{"compound": "Sc2OsIr", "space_group": "Fm-3m, #225", "system": "(311) slab", "method": "r2SCAN", "work function Φ [eV]": 3.52}
{"compound": "omega-hafnium", "system": "(11-21) slab", "experiment": "Hf (hcp, P63/mmc): work function 3.9 eV (photoemission)", "method": "r2SCAN", "work function Φ [eV]": 3.46}
{"compound": "ZrIr", "space_group": "Pm-3m, #221", "system": "(110) slab", "method": "r2SCAN", "work function Φ [eV]": 3.80}
{"compound": "TaNiAl", "space_group": "Amm2, #38", "system": "(120) slab", "method": "r2SCAN", "work function Φ [eV]": 4.44}
{"compound": "TbCd3", "space_group": "P63/mmc, #194", "system": "(21-30) slab", "method": "r2SCAN", "work function Φ [eV]": 4.05}
{"compound": "Hf3AlN", "space_group": "Cmcm, #63", "system": "(011) slab", "method": "r²SCAN+rVV10", "work function Φ [eV]": 3.84}
{"compound": "HfZr2C2", "space_group": "C2/m", "system": "(131) surface", "method": "r2SCAN", "work function Φ [eV]": 3.45}
{"compound": "V13Re2", "space_group": "P-1, #2", "system": "(010) slab", "method": "r2SCAN", "work function Φ [eV]": 3.92}
{"compound": "B2 ruthenium monosilicide", "system": "(210) slab", "method": "r2SCAN", "work function Φ [eV]": 4.72}
{"compound": "NaAg2In5", "space_group": "Immm, #71", "system": "(100) slab", "method": "r2SCAN", "work function Φ [eV]": 4.01}
{"compound": "Tl2Cu2SnTe4", "space_group": "Ibam, #72", "system": "(110) slab", "method": "r²SCAN+rVV10", "work function Φ [eV]": 4.68}
{"compound": "LaIrIn2", "space_group": "Cmcm, #63", "system": "(112) slab", "method": "PBEsol", "work function Φ [eV]": 3.82}
{"compound": "YIr3P", "space_group": "I4mm, #107", "system": "(110) slab", "method": "r2SCAN", "work function Φ [eV]": 4.27}
{"compound": "CaPdIn4", "space_group": "Cmcm", "system": "(112) surface", "method": "r²SCAN+rVV10", "work function Φ [eV]": 4.01}
{"compound": "B2 OsAl", "system": "(211) slab", "method": "r2SCAN", "work function Φ [eV]": 4.99}
{"compound": "Ta8W", "space_group": "I4/mmm, #139", "system": "(310) slab", "method": "r²SCAN+rVV10", "work function Φ [eV]": 4.14}
{"compound": "Zr2RhCu", "space_group": "P21/m, #11", "system": "(012) slab", "method": "r²SCAN+rVV10", "work function Φ [eV]": 3.98}
{"compound": "In4Sb3Se", "space_group": "I4/mmm, #139", "system": "(001) slab, alternative slab cut", "method": "r²SCAN+rVV10", "work function Φ [eV]": 4.35}
{"compound": "Sc4CoZn3", "space_group": "P4/mmm, #123", "system": "(104) slab", "method": "r2SCAN", "work function Φ [eV]": 3.80}
{"compound": "BaIn2Al2", "space_group": "I4/mmm, #139", "system": "(001) slab", "method": "r2SCAN", "work function Φ [eV]": 2.41}
{"compound": "face-centered cubic yttrium", "system": "(311) slab", "experiment": "Y (P63/mmc): work function 3.1 eV (photoelectric measurement)", "method": "r2SCAN", "work function Φ [eV]": 2.98}
{"compound": "Sc4TiNi5", "space_group": "P4/mmm", "system": "(105) surface, no spin", "method": "r2SCAN", "work function Φ [eV]": 3.63}
{"compound": "Nb5In", "space_group": "Cmmm, #65", "system": "(100) slab", "method": "r2SCAN", "work function Φ [eV]": 4.65}
{"compound": "CrAu4", "space_group": "I4/m, #87", "system": "(110) slab", "method": "r2SCAN", "work function Φ [eV]": 4.89}
{"compound": "AcIr2In2", "space_group": "P4/nmm, #129", "system": "(101) slab", "method": "r²SCAN+rVV10", "work function Φ [eV]": 3.21}
{"compound": "YPb3", "space_group": "Pm-3m", "system": "(110) surface", "method": "r2SCAN", "work function Φ [eV]": 3.56}
{"compound": "Fe2Co3Al", "space_group": "P-3m1", "system": "(10-12) surface", "method": "r2SCAN", "work function Φ [eV]": 4.82}
{"compound": "RuIr3O8", "space_group": "Immm, #71", "system": "(013) slab", "method": "r2SCAN", "work function Φ [eV]": 5.69}
{"compound": "Cu4Au5", "space_group": "I4/mmm", "system": "(301) surface", "method": "r2SCAN", "work function Φ [eV]": 5.02}
{"compound": "GdFe2Ge2", "space_group": "I4/mmm, #139", "system": "(105) slab", "method": "r2SCAN", "work function Φ [eV]": 3.73}
{"compound": "MnAu3Al", "space_group": "P21/m", "system": "(10-1) surface", "method": "r2SCAN", "work function Φ [eV]": 4.49}
{"compound": "ScHf3", "space_group": "P63/mmc, #194", "system": "(30-31) slab", "method": "r2SCAN", "work function Φ [eV]": 3.68}